Computed values

Task: estimate the hybrid DFT (HSE06) result for Ru3 V2 (space group I4/mmm) (remark: without LO-TO splitting).
Answer: highest phonon wavenumber at q = 0 (without LO–TO splitting) 368 cm-1

Q: What does DFT (r2SCAN) give for In3 V4 (space group P6/mmm) (same cell size and shape as Ti4In3) (remark: doubtful)?
A: The near-Fermi-level density of states (DOS, window half-width ≈ 0.2 eV) is 0.734 states/eV per atom, the spin polarization near E_F is 34.39 % and the highest spin magnetic moment among all atomic sites is 2.369 μB.

Q: What does HISS give for Hf2 P1 Te2 (space group C2/m)?
A: The calculated band gap E_g is 0.00 eV.

Task: estimate the HSE03 result for CaNi2InZn2 (space group P-3m1).
Answer: near-Fermi-level density of states (DOS, window half-width ≈ 0.2 eV) 0.337 states/eV per atom, Hill shear modulus 29.12 GPa, aggregate Young's modulus Y (VRH) 75.95 GPa, elastic stiffness constant C11 137.0 GPa, elastic stiffness constant C12 65.71 GPa and elastic stiffness constant C13 39.79 GPa

In the lab, unstrained CeO2 (cubic fluorite, Fm-3m) shows a highest zone-centre phonon of 462 cm⁻¹ (powder, Raman spectroscopy).
Q: What does DFT-PBEsol give for ceria (CeO2) (space group Fm-3m) (biaxial ε_∥ = +2%, (001) plane) (remark: without LO-TO splitting)?
A: The highest phonon wavenumber at q = 0 (without LO–TO splitting) is 446 cm-1.

Task: estimate the hybrid DFT (HSE06) result for Cd1 Hg1 Mg2 Te4 (space group P3m1) (biaxial ε_∥ = +1%, (0001) plane) (remark: without LO-TO splitting).
Answer: highest phonon wavenumber at q = 0 (without LO–TO splitting) 261 cm-1

Q: What does TASK give for Bi1 In2 La1 O6 (space group Imm2) (remark: doubtful)?
A: The hole effective mass (harmonic mean over directions) is 4.215 m₀.

Q: What does r2SCAN-L give for In2 S1 Te2 (space group Cm)?
A: The mean atomic volume is 33.9 Å3/atom.

Task: estimate the DFT-PBEsol result for FeIrSi2 (space group P4/mmm).
Answer: mean atomic volume 11.8 Å3/atom

Q: What does DFT (r2SCAN) give for Al1 O6 Sc2 Y1 (space group R-3)?
A: The ΔH_f is -3.62 eV atom⁻¹.

Task: estimate the SevenNet-0 (machine-learned potential) result for Ca1 O6 Sc2 Zr1 (space group R-3).
Answer: elastic stiffness constant C44 31.56 GPa, Poisson's ratio (Voigt–Reuss–Hill average) 0.263, longitudinal wave speed c_L in a polycrystal 6.619 km/s, polycrystalline transverse sound velocity 3.755 km/s and elastic-constant Debye temperature T_D 510.7 K

Q: What does TM give for C1 N2 Ti1 V2 (space group I4mm)?
A: The mean atomic volume is 9.1 Å3/atom.

Task: estimate the DFT-PBEsol result for Rh1 Ti2 (space group I4/mmm) (biaxial ε_∥ = +0.5%, (100) plane).
Answer: mean atomic volume 14.9 Å3/atom

Q: What does DFT-PBEsol give for Ag1 Ca10 Cu1 (space group I4/mmm)?
A: The bulk modulus is 22 GPa.

Task: estimate the DFT (r2SCAN) result for Mo1 Nb1 (space group Fd-3m) (same cell size and shape as VMo).
Answer: dimensionless electron–phonon coupling λ_el-ph 0.308 and electronic MFP λ_e (T = 300 K) 16.95 nm

Q: What does r2SCAN+SOC give for As2 Y1 Zr1 (space group C2/m)?
A: The calculated band gap E_g is 0.00 eV.

Task: estimate the HISS result for ordered BeTe0.75Se0.25 (space group Amm2) (biaxial ε_∥ = +2%, (010) plane).
Answer: calculated minimum direct band gap 2.716 eV, strain energy 6.055 meV per atom and avg. in-plane stress (+ = tension) 2.170 GPa

Task: estimate the DFT (LDA) result for Cd1 O6 Se1 Sn1 (space group P312).
Answer: static ε_r 12.2

Task: estimate the SevenNet-l3i5 (machine-learned potential) result for Au1 Ni1 Y1 Zn1 (space group R3m) (biaxial ε_∥ = +1.5%, (0001) plane) (remark: without LO-TO splitting).
Answer: highest phonon wavenumber at q = 0 (without LO–TO splitting) 179 cm-1

Q: What does vdW-DF-cx give for Al3 Au4 (space group I4/mmm)?
A: The near-Fermi-level density of states (DOS, window half-width ≈ 0.2 eV) is 0.169 states/eV per atom.

Task: estimate the hybrid DFT (HSE06) result for TaPt5 (space group C2/m) (+3% biaxial strain in the (001) plane).
Answer: near-Fermi-level density of states (DOS, window half-width ≈ 0.2 eV) 0.454 states/eV per atom, strain energy 27.69 meV per atom and avg. in-plane stress (+ = tension) 9.129 GPa

Task: estimate the BEEF-vdW result for Pb4 Se5 Te1 Zn2 (space group P-3m1) (same cell size and shape as Pb4Cd2Se5Te).
Answer: near-Fermi-level density of states (DOS, window half-width ≈ 0.4 eV) 0.103 states/eV per atom

Task: estimate the mBEEF result for H6 Mg1 Na1 Rh1 (space group F-43m).
Answer: electron effective mass 0.53 m₀

Experimentally, O1 Pb1 (tetragonal alpha-O1 Pb1, P4/nmm) has a band gap of 1.9 eV (optical measurement).
Task: estimate the DSH result for O1 Pb1 (space group P213).
Answer: calculated band gap E_g 3.51 eV

Task: estimate the GW (G0W0@PBEsol) result for In1 S6 Sb2 Sc1 (space group R3m) (biaxial ε_∥ = +3%, (0001) plane).
Answer: calculated minimum direct band gap 1.021 eV

Q: What does mBEEF give for Lu3As2S (space group P-3m1)?
A: The mean atomic volume is 21.4 Å3/atom.

Q: What does hybrid DFT (HSE06) give for ordered Mg0.5Zn0.5S (space group R3m)?
A: The calculated band gap E_g is 3.65 eV.

Task: estimate the PBEsol+DMFT result for C6 Nb1 Si5 (space group P3m1).
Answer: largest paramagnetic-state d-shell local moment at long times 0.162 μB, highest instantaneous on-site magnetic moment of the d electrons 1.634 μB and QP mass enhancement 1.080

Task: estimate the PET-OMat-S (machine-learned potential) result for Al1 In1 N1 Sb1 (space group P3m1).
Answer: elastic stiffness constant C44 17.28 GPa, Poisson's ratio (Voigt–Reuss–Hill average) 0.367, longitudinal wave speed c_L in a polycrystal 4.156 km/s, polycrystalline transverse sound velocity 1.903 km/s and elastic-constant Debye temperature T_D 227.2 K

Q: What does DFT (LDA) give for ordered PbSe0.5Te0.5 (space group P4/nmm) (biaxial ε_∥ = +2.4%, (001) plane)?
A: The wavenumber of the lowest-lying optical phonon at the Brillouin zone centre (negative if imaginary) is -47.22 cm-1.

Q: What does r2SCAN+D4+SOC give for Al3 In1 P3 Sb1 (space group R3m)?
A: The calculated band gap E_g is 0.58 eV.

Task: estimate the DFT-PBEsol result for Hg1 Pb3 Sn2 Te6 (space group C2/m).
Answer: ΔH_f -0.28 eV atom⁻¹